Computed values

ScHfTa2C4 [P2/m] by r²SCAN => cell volume per atom 11.7 Å^3/atom
BaCe2Si2S8 [Cc] by r²SCAN+rVV10 => cell volume per atom 24.9 Å^3/atom
La2O2(CN2) [P63/mmc] by r²SCAN => cell volume per atom 16.6 Å^3/atom
rhombohedral MgPt3B [R-3m] by r²SCAN => cell volume per atom 14.6 Å^3/atom
Co2(AsO4)(OH) [Pnnm] by r²SCAN+U => cell volume per atom 12.0 Å^3/atom; vs experimental value: volume = 11.88 Å³/atom (293 K, diffraction)
Cs2PaTeI5 [I4mm] by r²SCAN+rVV10 => cell volume per atom 45.1 Å^3/atom
Ta3Mo(PO4)6 [R3] by r²SCAN+U => cell volume per atom 14.3 Å^3/atom
triclinic C16H11NO [P-1] by r²SCAN+rVV10 => cell volume per atom 10.3 Å^3/atom
tetragonal Sc5Si2Te [I4/mcm] by r²SCAN => cell volume per atom 20.7 Å^3/atom
tetragonal Zr4NbAu3 [P4/mmm] by r²SCAN => cell volume per atom 20.0 Å^3/atom
orthorhombic Zr3C [Immm] by r²SCAN => cell volume per atom 19.3 Å^3/atom
tetragonal Sr2NiPd4Ge3 [P-4m2] by r²SCAN => cell volume per atom 19.2 Å^3/atom
orthorhombic Ac4BCl5 [Immm] by r²SCAN+rVV10 => cell volume per atom 30.7 Å^3/atom
orthorhombic KNiUTe3 [Cmcm] by r²SCAN+rVV10 => cell volume per atom 30.9 Å^3/atom
beta-Na2CuP2O7 by r²SCAN+U => cell volume per atom 12.7 Å^3/atom; vs experimental value: volume = 12.77 Å³/atom (diffraction)
tetragonal MgRh3Zn2 [P4/mmm] by r²SCAN => cell volume per atom 13.8 Å^3/atom
tetragonal La5AgZn4 [P4/mmm] by r²SCAN => cell volume per atom 26.7 Å^3/atom
La2PdCu3Ge4 [P-4m2] by r²SCAN => cell volume per atom 18.5 Å^3/atom
cubic HfTi3N4 [Pm-3m] by r²SCAN => cell volume per atom 10.1 Å^3/atom
rhombohedral PdPt2Sn4 [R-3m] by r²SCAN => cell volume per atom 21.2 Å^3/atom
tetragonal CaBiFe2O6 [I4mm] by r²SCAN+U => cell volume per atom 11.8 Å^3/atom
BiSn3Te4 [R-3m] by r²SCAN+rVV10 => cell volume per atom 31.8 Å^3/atom
monoclinic MgVF6 [C2] by r²SCAN+U => cell volume per atom 11.5 Å^3/atom
tetragonal Ag3SnTe4 [I-42m] by r²SCAN+rVV10 => cell volume per atom 32.1 Å^3/atom
Ga2TeSeS [Cc] by r²SCAN+rVV10 => cell volume per atom 25.7 Å^3/atom
orthorhombic Ba6Ag3O [Cmc2_1] by r²SCAN => cell volume per atom 42.0 Å^3/atom
NbInSb [Fddd] by r²SCAN => cell volume per atom 22.5 Å^3/atom
hexagonal Mg6NiIn2 [P-62m] by r²SCAN => cell volume per atom 20.6 Å^3/atom
monoclinic Y3Si3O10F [P2_1/c] by r²SCAN => cell volume per atom 12.4 Å^3/atom; vs experimental value: volume = 12.29 Å³/atom (diffraction)
triclinic C13H13NO3 [P-1] by r²SCAN+rVV10 => cell volume per atom 8.8 Å^3/atom
tetragonal ScVGe [P4/nmm] by r²SCAN => cell volume per atom 17.0 Å^3/atom
SrVRh2 [P4/mmm] by r²SCAN => cell volume per atom 17.7 Å^3/atom